| Crystal | Symmetry | System | measured | Functional | Theoretical band gap [eV] |
|---|---|---|---|---|---|
| α-GeTe | - | (112̄0) face, 4.2 Å thick film | bulk GeTe (distorted rock salt, R3m): band gap = 0.6 eV | PBEsol | 0.38 |
| Bi₂S₃ | R3̄m | freestanding sheet, 2 layers thick | bulk Bi2S3 (orthorhombic, Pnma): band gap = 1.3 eV | HSE03 | 1.15 |
| NaGaTe₂ | I4/mcm | (101) face, 10.4 Å thick film | - | r2SCAN | 1.19 |
| Ti₂VW₃N₆ | Imm2 | - | - | PBEsol | 0.00 |
| GeSiO₄ | P2₁/c | (010) face, 8.6 Å thick film | - | HSE06@PBE | 4.84 |
| Ag₈S₃O | F4̄3m | - | - | r2SCAN+D3(BJ)-ATM | 1.45 |
| Mg6SiGe2 | Immm | - | - | HSE06 | 0.54 |
| zinc-blende AlAs | F-43m | - | band gap = 2.16 eV | HSE06 | 2.12 |
| Sn₂S₃Se | Cm | freestanding sheet, 2 layers thick | - | GLLB-SC | 1.88 |
| chalcopyrite CuInTe₂ | - | (110) face, 8.7 Å thick film | bulk CuInTe2 (I-42d): band gap = 0.95 eV | HSE06 | 1.54 |
| 2H-Ge | - | (0001) face, 13.2 Å thick hydrogen-passivated film | - | HSE06 | 0.75 |
| Cs2SnI6 | Fm-3m | (111) surface, 13.3 Å film | - | PBEsol | 0.25 |